DFT results

Al3Ga2InP6 (space group Pm, monoclinic), +1.5% biaxial strain in the (010) plane, other dimensions held
functional: PBE
hole mass (harmonic mean over directions): 0.307 m_e

Pt3Mg2O8 (space group R-3m, rhombohedral), +3% biaxial strain in the (10-10) plane
functional: PBE0@PBE
calculated smallest direct gap: 4.239 eV

YLuAl2O6 (space group I-42m), at 5 GPa
functional: PET-OMat-S (machine-learned potential)
remark: without LO-TO splitting
top optical phonon: 807 cm⁻¹

Ge3Si (space group P3m1, trigonal), -0.75% biaxial strain in the (0001) plane
functional: r2SCAN
energy relative to the unstrained cell: 1.851 meV/atom
mean in-plane stress, positive in tension: -1.524 GPa

α-GaPO4 (space group P3121)
functional: LDA
mean electron mass: 0.49 electron masses

AgCuAu (space group I4mm), at 16 GPa
functional: LDA
volume: 13.5 Å³ per atom

iridium
functional: r2SCAN
density: 22.33 g/cm³
lattice constant a: 3.852 Å
experimental value: density 22.4 g/cm³ (from specific gravity), a = 3.84 Å

CoFe3S2Se2 (space group Pm, monoclinic), -1% uniaxial strain along [100]
functional: PET-OMat-S (machine-learned potential)
energy relative to the unstrained cell: 0.722 meV/atom
uniaxial stress, positive in tension: -1.785 GPa

CdScGe (space group P63mc, hexagonal)
functional: PET-OMAD-S (machine-learned potential)
bulk modulus: 80 GPa

Re3B (space group Cmcm)
functional: r2SCAN
volume: 12.3 Å³ per atom
experimental value: volume 12.21 Å³/atom (diffraction)

CdNiY2Mg (space group Cmmm, orthorhombic)
functional: optB86b-vdW
density of states within about 0.2 eV of the Fermi level: 0.841 states/eV per atom

MoWSeTe2S (space group P3m1, trigonal), +1.5% biaxial strain in the (0001) plane
functional: r2SCAN
remark: doubtful: it includes the strain energy of another functional's geometry
energy relative to the unstrained cell: 0.956 meV/atom

Zr2Si3C2Ge3 (space group Imm2, orthorhombic)
functional: PBE
density of states within about 0.2 eV of the Fermi level: 0.391 states/eV per atom

Ga2BAs3 (space group P3m1, trigonal)
functional: PBE+D3
volume: 20.2 Å³ per atom

GeBi2SeTe3, atomically thin sheet
functional: PBEsol
remark: doubtful: the gap is so narrow that the bands may be crossed or inverted
calculated band gap: 0.12 eV

2H-SiGe
functional: revTPSS
calculated band gap: 0.40 eV
experimental value: Si0.5Ge0.5 (alloy, amorphous): optical gap 1.45 eV (film, hydrogenated a-Si,Ge:H, about 50 at.% Ge, glow discharge, Tauc plot)